compound, symmetry, system, expt., method, remark, result
LaLu3O6, P3m1, -, -, r²SCAN, doubtful: it includes the strain energy of another functional's geometry, E_f -3.76 eV per atom
ordered AlSe0.5S0.5, -, isolated sheet, -, revPBE, -, IP 5.72 eV
CaV2O6, C2/m, under an applied pressure of 3 GPa, -, GGA-PBE, -, density 3.274 g/cc; ⟨d_NN⟩ 1.783 Å; minimum distance from Ca to its nearest neighbors 2.305 Å; longest Ca bond length in the first coordination shell 2.349 Å; volume change -14.40 %
ZrTi2VSi4, Pmmm, under an applied pressure of 20 GPa, -, GGA-PBEsol, -, cell volume per atom 13.1 Å3/atom
CO2, P6222, -, "CO2 (alpha-CO2 (cubic), Pa-3): highest zone-centre phonon 2344 cm⁻¹ (film, 65 K, infrared transmission spectroscopy)", GGA-PBE, without LO-TO splitting, ω_max(Γ) 1183 cm^-1
ordered Sn0.5Ge0.5O, P4/nmm, (001) in-plane biaxial strain of -0.75%, -, HSE06@PBE, -, calculated energy gap 1.44 eV
Co2ZnAs, Fm-3m, -, -, GGA-PBEsol, -, E_f -0.08 eV per atom
SnSe, -, "isolated sheet, biaxial strain ε_∥ = +1%", -, HSE06@PBE, -, IP 4.46 eV